Calculated properties

Within DFT (r2SCAN), the CrAl₄(100) surface (I4/m) (film thickness 9.7 Å) is found to have a magnetic moment of 0.64 μB per atom.

Within DFT (r2SCAN), the FeCo₅(101̄0) surface (P3̄m1) (film thickness 13.6 Å) (remark: doubtful: the cells may differ in a second way, such as a distortion that only some of them made, so their differences needn't come from the stated change) is found to have a magnetic moment of 1.90 μB per atom.

Within DFT (r2SCAN), VSn2 (P6222) is found to have a magnetic moment of 0.33 μB per atom.

the TlCrVI₆(112̄0) surface (P312) (film thickness 14.2 Å) was studied in DFT (LDA), where its magnetic moment equals 0.67 μB per atom.

FeCuPd₈Pt (Cm) was studied in LDA+SOC, where its magnetic moment equals 0.45 μB per atom.

A thin (101̄0)-oriented layer of Co₃AuSn₂ (approximately 11 Å thick, indexed in the ordered unit cell, with Bi on the outermost Sn sites) was studied in DFT (r2SCAN), where its magnetic moment equals 0.73 μB per atom.

BaCuCrTe₃ (P2₁/m) was studied in PBE0, where its magnetic moment equals 0.50 μB per atom.

Co₃Pd₃Ni (R3m) was studied in DFT (PBEsol), where its magnetic moment equals 0.96 μB per atom.

Within DFT (PBEsol), NiAu (P4/nmm) is found to have a magnetic moment of 0.22 μB per atom.

Measurements on FeCo2Ga (Fm-3m) find a saturation moment per atom of 1.292 μB. Within OFR2, FeCo2Ga (Fm-3m) is found to have a magnetic moment of 1.25 μB per atom.

An ultrathin sheet of MnSnSe₄ (C2/m) (layer count 2) was studied in DFT (LDA), where its magnetic moment equals 0.44 μB per atom.

The (10-10) surface of NbCrSi (P-62m) (5.7 Å film) was studied in DFT (PBEsol), where its magnetic moment equals 0.44 μB per atom.

Re₄FeSi₃ (I4/mcm) was studied in DFT (r2SCAN), where its magnetic moment equals 0.26 μB per atom.

Ti₂FeIr (Fm3̄m) was studied in DFT (r2SCAN), where its magnetic moment equals 0.22 μB per atom.

Within DFT (PBEsol), the Cr₂Rh₃Zn(110) surface (P4/mmm) (film thickness 6.3 Å) is found to have a magnetic moment of 0.80 μB per atom.

The (11-20) surface of KMnSbI6 (P312) (7.6 Å film) was studied in DFT (PBEsol), where its magnetic moment equals 0.56 μB per atom.

Within DFT (PBEsol), Fe₃CoPt₄Ni₆ (Pm) is found to have a magnetic moment of 1.08 μB per atom.

Within BEEF-vdW, the FeCo₂Pt(100) surface (I4̄m2) (film thickness 7.2 Å) is found to have a magnetic moment of 1.74 μB per atom.

A thin (101)-oriented layer of Rh₅Al (film thickness ~11 Å, {331}-oriented with respect to the parent cubic axes, Co in place of the outermost Rh) was studied in HSEsol, where its magnetic moment equals 0.54 μB per atom.

Within optB86b-vdW+U+SOC, beta-DyH₂ is found to have a magnetic moment of 1.68 μB per atom.

Within DFT (LDA), the IrCo(101̄0) surface (P3̄m1) (film thickness 9.2 Å) is found to have a magnetic moment of 0.82 μB per atom.

Within DFT (PBEsol), the (110) surface of Nb5CrMn4 (P4/mmm) (8.6 Å film) is found to have a magnetic moment of 0.29 μB per atom.

Within hybrid DFT (HSE06), the Ti₆MnP₂(101̄0) surface (P6̄2m) (film thickness 5.9 Å) is found to have a magnetic moment of 0.49 μB per atom.

FeCoPd₂Mn₂Ni₂ (P2/m) was studied in hybrid DFT (HSE06), where its magnetic moment equals 1.85 μB per atom.